Simulation summary

formula & space group & case & expt. & theory & atomic volume [Å³ per atom] \\
\hline
rhombohedral MgCaSe2 & R-3m, rhombohedral & - & - & r²SCAN & 23.2 \\
triclinic Cr2Li5H13 & P1, triclinic & - & - & r²SCAN & 8.0 \\
monoclinic Ag4Cs3C16Cl7 & Pm, monoclinic & - & - & r2SCAN+rVV10 & 17.9 \\
cubic Rh2FeTi & Fm-3m, cubic & - & - & GGA-PBE & 14.2 \\
tetragonal dichromium boride & - & - & volume 9.67 Å³/atom (diffraction) & r²SCAN & 9.2 \\
MnBrCl & Pna21 & - & - & r2SCAN+U & 24.6 \\
tetragonal Mo3As2 & P4/m, tetragonal & - & - & r²SCAN & 15.7 \\
alpha-AuTi & - & - & AuTi (Pm-3m): volume 17.23 Å³/atom (diffraction) & GGA-PBE & 17.1 \\
tetragonal RuLiO2F2 & I4_1md, tetragonal & - & - & r²SCAN & 10.3 \\
spinel iron chromium sulfide & Fd-3m, cubic & - & volume 17.85 Å³/atom (diffraction) & r2SCAN+rVV10 & 17.4 \\
rhombohedral MnBa2SbO6 & R-3m, rhombohedral & - & - & r2SCAN+U & 14.6 \\
hexagonal ZrNi2Sb & P6_3/mmc, hexagonal & - & - & r²SCAN & 15.8 \\
monoclinic strontium metavanadate (SrV2O6) & Cc, monoclinic & no spin & SrV2O6 (Pnma): volume 12.49 Å³/atom (diffraction) & r²SCAN & 13.2 \\
tetragonal Bi2OS2 & P4/nmm, tetragonal & - & - & GGA-PBE & 22.6 \\
tetragonal PtZr6Mg2 & I4/mmm, tetragonal & - & - & r²SCAN & 22.1 \\
orthorhombic CrNa2N2 & Ibam, orthorhombic & - & - & r²SCAN & 13.2 \\